compound & space group & system & expt. & theory & remark & result \\
\hline
CdHfSb2 & P3m1, #156 & - & - & MACE-MPA-0 (machine-learned potential) & - & formation energy 0.0 eV per atom \\
Ta4OsFe2Ir & R-3m, #166 & -3.6% [0001] uniaxial strain & - & PET-OMat-S (machine-learned potential) & - & volume 15 Å³ per atom \\
Cs2PdC2 & P-3m1 & - & highest zone-centre phonon = 1841 cm⁻¹ (powder, Raman) & PBEsol & without LO-TO splitting & highest zone-center phonon 1824 cm⁻¹ \\
Sr2RuSnO6 & I4/m & +0.8% biaxial strain in the (001) plane & - & MACE-MPA-0 (machine-learned potential) & - & energy relative to the unstrained cell 1.132 meV/atom; mean in-plane stress, positive in tension 1.684 GPa \\
CuInW2O8 & P2 & +2% uniaxial strain along [001] & - & r²SCAN & doubtful & electron effective mass 2.07 electron masses \\
Al2Ir & P4/mmm & - & - & TPSS & - & density of states within about 0.4 eV of the Fermi level 0.331 states/eV per atom \\
Pb2InVO6 & Pmm2 & +2% biaxial strain in the (001) plane, other dimensions held & - & rev-vdW-DF2 & - & mean distance to the nearest neighbour 1.991 Å; shortest distance from O to its first shell of neighbours 1.648 Å; longest distance from O to its first shell of neighbours 2.367 Å \\
Sn3SiS2Se6 & P-3m1, #164 & - & - & PBE+D3(BJ) & - & volume 24 Å³ per atom \\
HfSiC2 & P3m1, #156 & fixed GeSiC2 cell & - & SCAN & - & density of states within about 0.4 eV of the Fermi level 0.345 states/eV per atom \\
Ni3Pd & Cmmm, #65 & - & - & WC & - & mean Fermi velocity 2.792 10⁵ m/s; spin polarisation near the Fermi level -66.37 %; largest spin moment on one atom 0.706 μB \\
Ba2GeO4 & Pnma, #62 & under 6 GPa pressure & - & HSEsol & - & theoretical smallest direct gap 6.197 eV \\
ordered MnGa0.6Al0.4 & C2/m, #12 & spins antiparallel between neighbouring (010) planes & - & r²SCAN & - & density of states within about 0.4 eV of the Fermi level 0.518 states/eV per atom; largest spin moment on one atom 3.462 μB \\
MnZrO3 & R-3, #148 & fixed MnTiO3 cell & - & PBE+U & - & largest spin moment on one atom 4.411 μB \\
Ruddlesden-Popper Sr2SnO4 & I4/mmm, #139 & - & - & WC & - & electron effective mass 0.35 electron masses \\
Ti3GeO8 & Cm, #8 & biaxially strained by +3% in the (100) plane & - & PBEsol & - & energy relative to the unstrained cell 17.06 meV/atom; mean in-plane stress, positive in tension 8.164 GPa \\
Li2PbO3 & Cmc21, #36 & - & - & MACE-MPA-0 (machine-learned potential) & - & volume 13 Å³ per atom \\
PbSrZrSnO6 & P4/mmm, #123 & - & - & PBEsol & - & volume 14 Å³ per atom \\
GaAlO3 & R3m, #160 & biaxially strained by +1.6% in the (11-20) plane & - & WC & - & electron effective mass 0.28 electron masses \\
CsBa2Br5 & I4/mcm, #140 & fixed CsPb2Br5 cell & - & PBE & - & mean distance to the nearest neighbour 3.253 Å; mean distance from the Ba site to its 8 nearest neighbours 3.282 Å \\
Fe2GaO4 & Imma, #74 & - & Fe2GaO4 (spinel, Fd-3m): saturation moment per atom = 0.679 μB (quenched) & PBE+U & - & magnetic moment 0.1 μB per atom \\
SnHfNb2S8 & P3m1, #156 & - & - & PBE+D3(BJ) & - & volume 20 Å³ per atom \\
Pb3SnO & Pm-3m, #221 & - & - & optB88-vdW & - & formation energy -0.4 eV per atom \\
Pt2CoPdGe2Si2 & Pm, #6 & - & - & PBE & doubtful: it includes the strain energy of another functional's geometry & formation energy -0.5 eV per atom \\
ZrNb2MoN4 & P2/m, #10 & +0.8% [010] uniaxial strain & - & PBEsol & - & volume 11 Å³ per atom \\
Ba2ZrSi2O8 & P4bm, #100 & biaxially strained by -3% in the (001) plane & - & PBE & - & strain normal to the (001) plane 3.328 % \\
ordered CdS0.5Te0.5 & R3m, #160 & under 1 GPa pressure & - & optB88-vdW & - & volume 30 Å³ per atom \\
Mg2ZnO3 & I4/mmm, #139 & [001], [110] shear strain component = +4.5% & - & PBEsol & - & mean distance to the nearest neighbour 2.105 Å; shortest distance from Zn to its first shell of neighbours 2.119 Å; longest distance from Zn to its first shell of neighbours 2.133 Å \\
InAl5P2As4 & Pmm2, #25 & - & - & r²SCAN & - & electron effective mass 0.31 electron masses \\
Cr2AlNbSe6 & R3 & +1.5% biaxial strain in the (0001) plane & - & revPBE & - & density of states within about 0.2 eV of the Fermi level 0.285 states/eV per atom; spin polarisation near the Fermi level -78.56 %; largest spin moment on one atom 2.575 μB \\
GeC3Si6 & Cm, #8 & - & - & PBEsol & - & shortest distance from C to its first shell of neighbours 1.577 Å; longest distance from C to its first shell of neighbours 2.027 Å \\
ordered W0.75Mo0.25Se2 & Imm2, #44 & biaxially strained by +2% in the (010) plane & - & PBE+D3(BJ) & - & volume 20 Å³ per atom \\
VMoO5 & P4/n, #85 & [001], [110] shear strain component = +3.6% & - & PBEsol & doubtful & energy relative to the unstrained cell 0.904 meV/atom; shear stress 0.587 GPa \\